HfCoNiSi2 in I-4m2, biaxially strained by -1.2% in the (001) plane by PBEsol -> relative change in the (001) interplanar spacing 1.196 %
YZnSn in Ima2 by AM05 -> D(E) averaged from about 0.2 eV below to about 0.2 eV above EF 0.574 states/eV per atom
B2 PdCu in Pm-3m by PBEsol (remark: doubtful) -> D(E) averaged from about 0.2 eV below to about 0.2 eV above EF 0.705 states/eV per atom
wurtzite AlAs in P63mc by MACE-MPA-0+D3(BJ) (machine-learned potential) -> cell volume per atom 23 A^3/atom; vs lab value: AlAs (F-43m): volume 22.67 Å³/atom (diffraction)
BaErMn4O7 in P1 by PBE+U -> a-axis lattice constant 6.401 angstrom, lattice parameter b 6.421 angstrom, c lattice constant 6.430 angstrom
Fe2PtNi in Pmmm by PET-OMat-S (machine-learned potential) -> lowest zone-centre optic mode frequency (negative when imaginary) 111.0 1/cm
SiO2 in P6222 by GLLB-SC -> computed direct gap Eg,dir 9.851 eV; vs lab value: SiO2 (P42/mnm): optical gap 8.75 eV (single crystal, 290 K, optical absorption threshold)
Hf3Co4Ni2Si6 in C2/m by PBEsol -> theoretical density 8.970 g/cm3, average nearest-neighbor distance 2.340 angstrom, a-axis lattice constant 5.219 angstrom, lattice parameter b 15.67 angstrom, c lattice constant 5.450 angstrom, conventional unit-cell parameter β 118.6 deg
ScIn3N4 in Pm-3m by PBEsol -> cell volume per atom 12 A^3/atom
Pb2AlTaO6 in P4/mmm by PBE -> cell volume per atom 13 A^3/atom
GaB2N2P in Amm2 by mBJ -> electron effective mass m* 0.51 m₀
ScInSe2Te in R3m by PBE+D3(BJ) (remark: doubtful: the gap is so narrow that the bands may be inverted) -> hole conductivity effective mass (directional harmonic mean) 0.352 m₀